Simulation summary

Q: What does PBE give for Ag2 Ba1 S4 Sn1 in I222, no. 23?
A: The calculated band gap is 0.4 eV.
As measured, Ag2 Ba1 S4 Sn1 (I222) has an optical gap of 1.77 eV (at room temperature, by diffuse reflectance, on a polycrystalline sample).

Task: estimate the HSE06@PBE result for ordered Sn0.75Ge0.25O2 in C222, no. 21.
Answer: calculated band gap 3.1 eV

Q: What does LDA (VWN)+SOC give for a sheet of 1T-HfS2 in P-3m1 (1 layer)?
A: The calculated band gap is 1.0 eV.
Measurements on bulk HfS2 (P-3m1) find a band gap of 1.96 eV (indirect).

Task: estimate the PBE result for As1 P1 Ta1 in P2/m, no. 10.
Answer: calculated band gap 0.0 eV

Q: What does HSE06 give for Yb2SO in P4/mmm (remark: 4f levels left out)?
A: The calculated band gap is 3.2 eV.

Task: estimate the rSCAN result for Zn4SeS3 in P-43m.
Answer: calculated band gap 2.4 eV

Q: What does HSE06@PBE give for an isolated sheet of I2 Li4 O1 in I4/mmm, no. 139 (1-layer)?
A: The calculated band gap is 5.4 eV.

Task: estimate the HSE06@PBE result for YSiGeTaO8 in I-4.
Answer: calculated band gap 5.4 eV

Q: What does PBEsol give for the (010) face of C1 Cr2 N1 Nb2 in P21/m, no. 11 (t_film = 6.1 Å) (remark: doubtful)?
A: The calculated band gap is 0.0 eV.

Task: estimate the LDA result for the (11-20) face of MnBi (manganese bismuthide) in P63/mmc, no. 194 (t_film = 6.2 Å).
Answer: calculated band gap 0.0 eV
As measured, bulk MnBi (low-temperature phase, NiAs type, P63/mmc) has a band gap of 0 eV (metallic, no gap).

Q: What does PBE0@PBE give for ordered Mg0.5Cd0.5Se in I-42d, no. 122?
A: The calculated band gap is 3.1 eV.

Task: estimate the PBE result for Nb1 Te4 W1 in Pmn21, no. 31.
Answer: calculated band gap 0.0 eV

Q: What does HSE06@PBE give for the (110) face of zinc-blende aluminium arsenide in F-43m, no. 216 (t_film = 14.2 Å)?
A: The calculated band gap is 1.5 eV.
In experiments on bulk AlAs (F-43m), the band gap is 2.16 eV (approximate).

Task: estimate the SCAN result for ordered Si0.5Sn0.5 in C2/m, no. 12.
Answer: calculated band gap 0.6 eV

Task: estimate the HSE06 result for Br1 Cl5 K6 in P2/m, no. 10.
Answer: calculated band gap 5.9 eV

Task: estimate the HSE06@PBE result for ordered In0.5Ga0.5P0.5As0.5 in R3m, no. 160.
Answer: calculated band gap 0.7 eV

Task: estimate the LDA result for MgSb2O6 in P42/mnm.
Answer: calculated band gap 1.4 eV
As measured, it has an optical gap of 4.3 eV (powder, optical).

Task: estimate the PBEsol result for the (100) face of Pb2 Se3 Sn1 in Immm, no. 71 (t_film = 4.3 Å).
Answer: calculated band gap 1.4 eV
Experimentally, Pb2 Se3 Sn1 (alloy, Fm-3m) has a band gap of 0.1 eV (film, doped, 2 K, infrared Landau-level magneto-spectroscopy).

Q: What does PBEsol give for the (100) face of N-melilite La2Si3N4O3 (t_film = 7.8 Å)?
A: The calculated band gap is 1.7 eV.

Task: estimate the r2SCAN+rVV10 result for ordered PbZr0.5Ti0.5O3 in R3m, no. 160.
Answer: calculated band gap 3.0 eV

Q: What does PBE0 give for Ag4 C1 Ge1 S6 in Cm, no. 8?
A: The calculated band gap is 2.2 eV.

Q: What does PBE give for an isolated sheet of S6 Sn2 V1 in C2/m, no. 12 (1-layer)?
A: The calculated band gap is 0.0 eV.

Q: What does PBE give for Mo1 Nb1 Si8 W2 in Cmmm, no. 65?
A: The calculated band gap is 0.0 eV.

Task: estimate the HSE06@PBE result for the (10-10) face of 4H-zinc(II) sulfide (t_film = 10.0 Å).
Answer: calculated band gap 3.0 eV
As measured, bulk ZnS (4H, P63mc) has a band gap of 3.85 eV.